Simulation summary

Ta4WRu3 (P4/mmm) | OFR2 | near-Fermi-level density of states (DOS, window half-width ≈ 0.4 eV) 0.870 states/eV per atom
NbSeS (P3m1), 4/4 SL | rev-vdW-DF2 | atomic volume 20.6 Å³ per atom
Sc4Au2TlCd (P4/mmm), 1/1 SL | r2SCAN | atomic volume 20.9 Å³ per atom
Sr2Fe2BiAsN (Cm), 1/1 SL | PET-OMat-S (machine-learned potential) (remark: not the ground state) | Debye temperature from elastic constants 248.9 K
RhPt2AlGa (Cmmm), 1/1 SL | PBEsol (remark: doubtful: the k-mesh, or the interpolation on it, may be too coarse) | near-Fermi-level density of states (DOS, window half-width ≈ 0.4 eV) 0.293 states/eV per atom
Y3PSb2 (I4/mmm) | PET-OMAD-S (machine-learned potential) | ΔE_f -1.31 eV/atom
ZrO2 (P42/nmc) | PBEsol | atomic volume 11.1 Å³ per atom; vs measured: volume 11.13 Å³/atom (diffraction)
ZrTaV4 (Pmma), 2/2 SL | HSE06 | atomic volume 15.6 Å³ per atom
Hf2GaC (R-3m) | PET-MAD-S 1.6 (machine-learned potential) | ΔE_f -0.85 eV/atom
MnWP2 (P6_3/mmc) | PET-OMat-S (machine-learned potential) | incompressibility 166 GPa
Ni2AlSi2 (P-3m1) | SevenNet-l3i5 (machine-learned potential) | G_Hill 31.57 GPa | E_VRH 88.69 GPa | C11 208.3 GPa | C12 119.8 GPa | C13 126.7 GPa | C33 233.5 GPa
Hf4InGaC2 (R-3m), 1/1 SL | rMS-RPBEl | near-Fermi-level density of states (DOS, window half-width ≈ 0.4 eV) 0.282 states/eV per atom
CoNiPt2 (Pmmm), 3/3 SL | PET-OMat-S (machine-learned potential) | atomic volume 13.4 Å³ per atom
HfTiAs (I4/mmm), 1/1 SL | r2SCAN | near-Fermi-level density of states (DOS, window half-width ≈ 0.4 eV) 0.722 states/eV per atom
Ca2LaScCu2Se6 (Pm), 1/1 SL | r2SCAN (remark: doubtful) | hole conductivity effective mass (directional harmonic mean) 0.911 m_e
CoSe, 2D sheet, parallel bilayer, Se-on-Se stacking | EV93 | near-Fermi-level density of states (DOS, window half-width ≈ 0.2 eV) 0.928 states/eV per atom
NiPtAu2Ag4 (Pc), 2/2 SL | MACE-MPA-0 (machine-learned potential) | ΔE_f 0.06 eV/atom
B2 MnRh | r2SCAN | net spin moment 2.09 μ_B/atom
Ti4Co (I4/m) | PBEsol | near-Fermi-level density of states (DOS, window half-width ≈ 0.4 eV) 1.306 states/eV per atom
PNBr2 (Cmc21) | HSE06+D3 | ρ_calc 2.916 g cm⁻³ | mean NN distance 1.871 Å | length of lattice vector a 12.93 Å | lattice constant b 7.346 Å | lattice parameter c 4.911 Å | average Br nearest-neighbor distance 2.180 Å; vs measured: PNBr2 (Pnma): density 3.18 g/cm³ (single crystal, X-ray)
CaCu2O3 (Pmmn) | PBEsol | near-Fermi-level density of states (DOS, window half-width ≈ 0.4 eV) 0.281 states/eV per atom
ScTiGe (P4/nmm) | PET-OMat-S (machine-learned potential) | incompressibility 94 GPa
YCo2Ge (Cmcm) | SevenNet-0 (machine-learned potential) | Debye temperature from elastic constants 325.0 K
Co2AgSn (P4/mmm) | PBEsol | G_Hill 61.95 GPa | E_VRH 165.4 GPa | C11 262.2 GPa | C12 89.07 GPa | C13 154.7 GPa | C33 183.6 GPa